| Crystal | Space group | Functional | Volume in a learned potential, at its own relaxed structure [Å³ per atom] | Formation energy in a learned potential, at its own relaxed structures [eV per atom] | Energy above rivals in a learned potential, at its own relaxed structures [meV per atom] | expt. |
|---|---|---|---|---|---|---|
| La2BN3 | P2_1, #4 | the learned potential PET-MAD, at its own relaxed structure and not DFT's | 14.57 | -1.508 | 78 | - |
| scandia | C2/m, #12 | the learned potential PET-MAD, at its own relaxed structure and not DFT's | 12.03 | -3.800 | 78 | Sc2O3 (Ia-3): volume = 11.96 Å³/atom (diffraction), formation enthalpy = -1905 kJ/mol |